At the GGA-PBE level, the (110) InTiF$_{4}$ surface [#215] (7.3 Å slab) (remark: doubtful: the cells may differ in a second way, such as a distortion that only some of them made, so their differences needn't come from the stated change) shows a valence band maximum below the vacuum level of 3.1 eV. At the PBE+D3(BJ) level, BiSbSe$_{3}$ [#160] shows a lattice parameter a of 4.085 Å and a c lattice constant of 28.23 Å. According to LDA, a 2D slab of alpha-GeSe [#62] (1L) has an electron affinity of 3.7 eV. When GeSe (Pnma) is measured, the electron affinity is 4.27 eV (ionisation energy less the band gap). According to r²SCAN, the (100) In$_{5}$AsSb$_{4}$ surface [#119] (9.3 Å slab) (remark: doubtful: it includes the strain energy of another functional's geometry) has a surface energy of 0.4 J m-2. According to rSCAN, a (110) film of WGeSi (about 9 Å thick) has a workfunction of 4.5 eV. According to MACE-MPA-0 (machine-learned potential), the (111) LuGa$_{3}$ surface [#221] (12.2 Å slab) has a surface energy of 0.9 J m-2. At the SCAN level, the (010) monoclinic NaOH surface [#11] (5.1 Å slab) shows a calculated lowest direct bandgap of 3.047 eV. According to GGA-PBEsol, a neutral Si vacancy defect (site 1 of 2) in Na$_{2}$Si$_{2}$Se$_{5}$ [#63] (supercell of 36 atoms) has a mean radial displacement of the defect's first coordination shell (positive outward) of -0.067 Å and a maximum host-atom displacement Δr$_{max}$ of 0.867 Å. According to GGA-PBEsol, the (010) Sc$_{2}$GeHfO$_{7}$ surface [#8] (8.8 Å slab) has a calculated lowest direct bandgap of 4.003 eV. At the GLLB-SC level, the (110) zincblende SiGe surface (15.9 Å film with H-terminated surfaces) shows a calculated band-gap energy of 1.5 eV. When Si0.5Ge0.5 (alloy, amorphous) is measured, the optical gap is 1.43 eV (film, hydrogenated a-Si,Ge:H, about 50 at.% Ge, magnetron sputtered, Tauc plot). According to GGA-PBEsol, a (100) slab of Ga$_{2}$O$_{3}$ (~12 Å thick, outermost Ga replaced by In) has a valence band maximum below the vacuum level of 6.8 eV. According to GGA-PBE, Sr$_{2}$N [#166] has a density of electronic states g(E) within roughly 0.4 eV on either side of the Fermi level of 0.340 states/eV per atom. At the GGA-PBE level, the (110) Li$_{3}$Sb surface [#225] (4.6 Å slab) shows a valence band maximum below the vacuum level of 3.4 eV. As measured, Li3Sb (α, Na3As type, P63/mmc) has an ionisation energy of 3.9 eV (photoemissive threshold). At the GGA-PBEsol level, the (100) surface of CrSnO4 [Cmmm] (9.8 Å film) shows a calculated band-gap energy of 0.0 eV. At the LAK level, Bi substituting for Ta (site 2 of 2) in Ta$_{3}$WN$_{4}$ [#187] (1/12 substitution) shows a density of electronic states g(E) within roughly 0.4 eV on either side of the Fermi level of 0.225 states/eV per atom. At the LDA level, a neutral B interstitial in ZrN [P63/mmc] (36-atom cell) shows a density of electronic states g(E) within roughly 0.4 eV on either side of the Fermi level of 0.261 states/eV per atom. According to GGA-PBE, YNbO$_{4}$ [#13] has a directionally averaged hole effective mass (harmonic mean) of 1.742 m₀. At the GGA-PBE level, the (10$\bar{1}$0) NiMn surface [#166] (6.3 Å slab) (remark: doubtful) shows a density of electronic states g(E) within roughly 0.2 eV on either side of the Fermi level of 1.738 states/eV per atom. At the GGA-PBEsol level, the (010) surface of RbAgHfTe3 [P21/m] (4.2 Å film) shows a surface energy of 0.3 J m-2. At the PW91 level, the (110) surface of β-Zn2V2O7 [C2/m] (10.1 Å film) shows an electron affinity of 4.9 eV. According to WC, LiSc [#123] has an E$_{f}$ of 0.3 eV atom⁻¹. At the LDA level, a neutral Sn vacancy defect in kesterite-type Cu$_{2}$ZnSnS$_{4}$ (relative to the pure elements, supercell of 32 atoms) shows a formation enthalpy of 3.2 eV. At the GGA-PBE level, N substituting for O (next to 2 Zr) in Pb$_{2}$ZrTiO$_{6}$ [#25] (N doping level: 8.33%) shows a total spin moment per cell of 0.926 μ_B. According to r²SCAN, a neutral Ga-on-P antisite defect in GaAlPN [#25] (relative to the pure elements, supercell of 32 atoms) (remark: doubtful: it includes the strain energy of another functional's geometry) has a formation enthalpy of 3.0 eV.